Simulation summary

Ba4HfO6 (space group R-3c)
functional: r2SCAN meta-GGA
ΔHf: -3.12 eV atom⁻¹

beta-MoSi2 (space group P6222)
functional: r2SCAN meta-GGA
atomic volume: 13.3 A^3/atom
observed: MoSi2 (I4/mmm): volume 13.42 Å³/atom (diffraction)

Ba32Y15CuO48F16 (space group Cm, monoclinic)
functional: r2SCAN meta-GGA
density: 5.51 g/cc

Ti3Co4Al8 (space group Fm-3m, cubic)
functional: r2SCAN meta-GGA
density: 4.91 g/cc
signed distance to the hull of all other phases (positive above): -2 meV/atom
cohesive energy: 4.63 eV atom⁻¹
N(EF): 0.41 per eV per atom

Sr10As2Se7 (space group P21/c, monoclinic)
functional: r2SCAN meta-GGA
atomic volume: 31.9 A^3/atom

ZnBeS2 (space group Pmn21, orthorhombic)
functional: HSE06 hybrid DFT
Nv*K* for holes (HSE06): 1.7
smallest principal hole effective mass (HSE06): 0.32 m₀
mh* in the heaviest direction (HSE06): 2.42 m₀
HSE06 minimum direct VB1–VB2 splitting near the VBM: 0.27 eV
assured Nv*K* for holes (HSE06): 1.7
assured m*_DOS,h (HSE06): 1.03 m₀

Li2Ni2Mo3O12 (space group Pnma, orthorhombic)
functional: r²SCAN+U
ΔHf: -1.93 eV atom⁻¹

Sr8Ca7AuO16 (space group P-1, triclinic)
functional: r²SCAN0
ΔHf: -2.81 eV atom⁻¹

Ag2S3(120) slab (space group Fdd2, orthorhombic)
functional: r²SCAN+rVV10
remark: may be polar
surface formation energy: 0.43 J m⁻²

WTeSe (space group P-6m2, hexagonal)
functional: r²SCAN+rVV10
ΔHf: -0.32 eV atom⁻¹

VCrB8 (space group Pmmm, orthorhombic), H_{i} defect
functional: r2SCAN meta-GGA
remark: in a cell of 20 atoms
binding energy of an extra hydrogen atom to the host lattice: -1.24 eV
relaxation volume of one H interstitial: 3.5 Å^3

TiTa5Re10N24 (space group C2/m)
functional: DFT (PBEsol)
incompressibility: 254 GPa

GdAg24AlRh6F48 (space group P1, triclinic)
functional: r2SCAN meta-GGA
ΔHf: -1.67 eV atom⁻¹

erbium borate (space group R-3c, rhombohedral)
functional: r2SCAN meta-GGA
hole self-trapping energy: 0.77 eV
self-trapped hole (STH) level above Ev: 2.06 eV

ordered W0.5Mo0.5Te2 (space group Pnma, orthorhombic)
functional: HSE06 hybrid DFT
calculated smallest direct gap: 1.15 eV
calculated band gap with SOC: 0.96 eV

LiMg4InO6 (space group Cmmm, orthorhombic)
functional: r²SCAN+rVV10
shear modulus: 118 GPa
Young modulus: 285 GPa